Al4AsSb2P in Pm, no. 6 by r2SCAN meta-GGA -> cell volume per atom 25.4 Å³ per atom
AlB2-type CaSi2 in P6/mmm by PET-OMAD-S (machine-learned potential) -> cell volume per atom 19.8 Å³ per atom; vs observed: CaSi2 (P-3m1): volume = 22.25 Å³/atom (diffraction)
SnGe2SiO8 in Pmmm, no. 47 by r2SCAN meta-GGA -> cell volume per atom 9.6 Å³ per atom
antifluorite dimagnesium silicide by GGA-PBEsol -> cell volume per atom 21.1 Å³ per atom; vs observed: volume = 21.22 Å³/atom (diffraction)
TaNbO4 in I41md by PET-OMat-S (machine-learned potential) -> cell volume per atom 12.2 Å³ per atom
SnSiGe8C2 in Cm, no. 8 by GGA-PBEsol -> cell volume per atom 19.5 Å³ per atom
Al in Fm-3m by EAM (force field) -> cell volume per atom 16.6 Å³ per atom; vs observed: volume = 16.41 Å³/atom (diffraction)
Li3AuO2 in R-3c, no. 167 by GGA-PBE -> cell volume per atom 12.0 Å³ per atom